Simulation summary

Ga3AsP2O12 (C2), -0.8% biaxial strain in the (100) plane; r2SCAN; energy relative to the unstrained cell 0.436 meV/atom; mean in-plane stress, positive in tension -0.658 GPa
ordered Ba₀.₅Sr₀.₅HfO₃ (P4/mmm, #123); PBE (remark: doubtful); hole mass (harmonic mean over directions) 1.270 m_e
magnesium zinc oxide (Mg₂ZnO₃) (P3̄m1, #164), ε_[11̄00] = -0.8%, uniaxial; PBE+D3; theoretical band gap 3.20 eV
magnesium cobalt germanide (MgCo₆Ge₆) (P6/mmm, #191), ε_[112̄0] = +3.6%, uniaxial; r2SCAN; volume 13.0 Å³ per atom [experimental value: unstrained MgCo6Ge6 (P6/mmm): volume = 13.27 Å³/atom (diffraction)]
sodium zinc niobium oxide (Na₂ZnNbO₄) (P6̄m2, #187); PW91; density of states within about 0.2 eV of the Fermi level 0.123 states/eV per atom
cubic perovskite calcium titanium trioxide, relaxed from Cmmm; SevenNet-l3i5 (machine-learned potential); formation energy -3.08 eV per atom [experimental value: CaTiO3 (Pnma): formation enthalpy = -1660.6 kJ/mol (298 K)]
W7Mo (P-4m2), -2% uniaxial strain along [110]; r2SCAN; mean transverse strain 0.684 %
ordered Cd₀.₈Zn₀.₂Se (I4̄m2, #119), uniaxial ε_[001] = +1.6%, ε⊥ = 0; r2SCAN; mean electron effective mass 0.10 electron masses